Computed values

At the GFN1-xTB (tight binding) level, NbWS2Se2 in P-6m2 (uniaxial [0001] strain of -1.5%) shows a calculated E_gap of 0.0 eV.
According to TASK, zirconium disulphide (ZrS2) in P-3m1 (-1.5% biaxial strain in (0001), no Poisson relaxation) has a calculated E_gap of 1.2 eV. As measured, unstrained ZrS2 (1T, P-3m1) has a band gap of 1.68 eV.
According to DFT-LDA, Sn2FeNbO6 in Pmm2 has a calculated E_gap of 0.0 eV.
At the HSE06 hybrid DFT level, VCuCl2F in C2/m (under 6 GPa) shows a calculated E_gap of 3.1 eV.
At the HSE06@PBE level, AlGaS3 in R32 shows a calculated E_gap of 2.2 eV.
At the r2SCAN meta-GGA level, Sn4Ge2Se3Te3 in P2/m (under 8 GPa) shows a calculated E_gap of 0.0 eV.
According to HSE06 hybrid DFT, LiScS2 in R-3m has a calculated E_gap of 2.4 eV.
According to HSE06@PBE, MgCd2ZnS4 in P3m1 (uniaxial [11-20] strain of -0.8%) has a calculated E_gap of 2.4 eV.
At the HSE06@PBE level, SnSi4C5 in P3m1 (-2% uniaxial strain along [0001]) shows a calculated E_gap of 2.0 eV.
At the HSE06@PBE level, CdZnSSe in P3m1 (under 2 GPa) shows a calculated E_gap of 1.6 eV. In experiments on Cd0.5Zn0.5S0.5Se0.5 (wurtzite, P63mc), the band gap is 2.45 eV (film, 300 K, optical transmission).
According to TASK, ZnAl2O4 in Fd-3m (on the lattice of ZnGa2O4) has a calculated E_gap of 4.9 eV.
According to DFT-LDA, rubidium graphite (RbC8) in P6/mmm (uniaxial [0001] strain of +1%) has a calculated E_gap of 0.0 eV. In experiments on unstrained RbC8 (Fddd), the band gap is 0 eV (a metal, no gap).
According to RPBE, BaPbHf2O6 in Pmm2 has a calculated E_gap of 3.6 eV.
At the GGA-PBE level, TaNbC2 in C2/m (ordered, space group C2/m) shows a calculated E_gap of 0.0 eV.
At the HSE03 level, B4 magnesium monoxide (keeping the ZnO lattice) shows a calculated E_gap of 5.1 eV. As measured, unstrained MgO (Fm-3m) has a band gap of 7.7 eV (direct, optical).
According to GGA-PBEsol, NaGaF4 in Cmcm has a calculated E_gap of 5.6 eV.
At the WC level, Ba2ZrTiO6 in P4/mmm (+2% uniaxial strain along [110]) shows a calculated E_gap of 1.9 eV. In the lab, unstrained Ba2ZrTiO6 (alloy, Pm-3m) shows a band gap of 3.3 eV (diffuse reflectance).
According to DFT-LDA, BaGa2H2 in P-3m1 (uniaxial [0001] strain of +3%) has a calculated E_gap of 0.0 eV.
According to WC, lithium aluminum disulfide (LiAlS2) in P3m1 ((0001) plane strained biaxially by +3%) has a calculated E_gap of 1.2 eV.
At the HSE06@PBE level, CuAu-ordered GaAlN2 shows a calculated E_gap of 3.9 eV.
According to DFT-LDA, AlBiFe2O6 in R3 has a calculated E_gap of 0.2 eV.
According to rev-vdW-DF2, MoVP2F2 in P-6m2 has a calculated E_gap of 0.0 eV.
At the GW (G0W0@PBE) level, hafnium zirconate (HfZrO4) in P-4m2 ((110) plane strained biaxially by -0.8%) shows a calculated E_gap of 5.9 eV.
According to GGA-PBE, LaCeH6 in R-3m has a calculated E_gap of 0.0 eV.
According to GGA-PBEsol, In6GaSbAs6 in R3m (under 1.5 GPa) has a calculated E_gap of 0.0 eV.
According to GW (G0W0@PBEsol), 2H-CuInO2 in P63/mmc has a calculated E_gap of 1.5 eV.
At the HSE06@PBE level, MgCdSe2 in R3m (on the lattice of MgZnSe2) shows a calculated E_gap of 2.4 eV.
At the HSE06@PBE level, BiAlO3 in I4/mcm (at 16 GPa) shows a calculated E_gap of 2.7 eV.
According to DFT-LDA, LuSc4N5 in I4/m has a calculated E_gap of 0.0 eV.
According to r2SCAN meta-GGA, Ge3C in R3m has a calculated E_gap of 0.0 eV.
At the SCAN level, TaNbRu6 in P4/mmm (uniaxial [100] strain of +1.5%) shows a calculated E_gap of 0.0 eV.
According to PBE0@PBE, 4H-SnS2 in P63mc has a calculated E_gap of 2.6 eV. Measurements on it find a band gap of 2.22 eV (4-layer polytype, optical absorption).